According to HSE06, tetragonal KInSe₂ [I4̄2d, #122] has a theoretical band gap of 2.37 eV. Experiment gives KInSe2 (C2/c) a band gap of 2.71 eV (film, UV/visible spectroscopy).
According to HSE06, tetragonal In₅SbAs₄ [I4/mmm, #139] (at 2 GPa) has a theoretical band gap of 0.00 eV.
At the HISS level, CH4N2Se [Pmc21] (+5.4% shear strain between [100] and [001]) shows a theoretical band gap of 4.48 eV.
At the sX-LDA level, monoclinic Al₂Sn₂O₇ [C2/c, #15] (on the lattice of Al2Ge2O7) shows a theoretical band gap of 3.68 eV.